Computed values

compound, symmetry, case, observed, functional, remark, result
Cs₄In₄As₃P, "P1, triclinic", -, -, LDA, doubtful, directionally averaged hole effective mass (harmonic mean) 1.041 m0
alpha-Ta₂C, -, -, formation enthalpy = -203 kJ/mol (298 K), LDA, -, E_form -0.66 eV atom⁻¹
Nb₇Mo, "I4/mmm, tetragonal", -, -, PET-OMat-S (machine-learned potential), -, lowest optical phonon frequency at Γ (imaginary shown as negative) 101.7 cm⁻¹
BaSnScNbO6, R3m, -, -, revTPSS, -, m_e* 0.93 m0
C₆H₄F₈N₂O₆, "P1̄, triclinic", -, -, r2SCAN+D3(BJ), -, E_form -0.87 eV atom⁻¹
MgYPd₄SnPb, "C2/m, monoclinic", pressure: 20 GPa, -, r²SCAN, -, D(E) averaged from about 0.4 eV below to about 0.4 eV above E_F 0.374 states/eV per atom
C₇H₆N₄S, "P1̄, triclinic", pressure: 1.5 GPa, -, r2SCAN+D3(BJ), without LO-TO splitting, highest-frequency Γ mode without LO–TO splitting 3156 cm⁻¹
Nb₂Ru₃IrCo₂, "Pmm2, orthorhombic", pressure: 5 GPa, -, LDA, -, D(E) averaged from about 0.2 eV below to about 0.2 eV above E_F 0.984 states/eV per atom
MgMn₄Se₂Te₃, "I4̄m2, tetragonal", ferromagnetic (100) sheets with alternating magnetization, -, PBEsol, -, V/N 27.3 Å³/atom
Ir₄As₄Te₃Se, "R3, rhombohedral", -, -, PBEsol, -, directionally averaged hole effective mass (harmonic mean) 0.339 m0
Na₂FeC₅N₆H₄O₃, "Pnnm, orthorhombic", -2% biaxial strain parallel to (001), "unstrained Na2FeC5N6H4O3 (Pnnm): optical gap = 2.5 eV (single crystal, along c, 100 K, polarized absorption)", HSE06, -, computed band gap 4.02 eV
NaNbWO₆, "P4̄2₁m, tetragonal", -, -, HSE06, -, computed smallest direct gap 3.915 eV; optical transition energy (median) 8.207 eV
La₂Zr₂O₇, "Fd3̄m, cubic", -1% biaxial strain parallel to (001), -, HSE06, -, m_e* 0.86 m0
V2InN, P63/mmc, -, -, r²SCAN, -, D(E) averaged from about 0.2 eV below to about 0.2 eV above E_F 0.720 states/eV per atom
Ca2MnS3, P-3m1, -, -, r²SCAN, not the ground state, B_0 69 GPa
ScNb2O6, P21, "+2% uniaxial strain along [100], other dimensions held", -, PET-OMat-S (machine-learned potential), -, "E_strained − E_unstrained 4.148 meV atom⁻¹; uniaxial stress (+ tensile, − compressive) 5.275 GPa"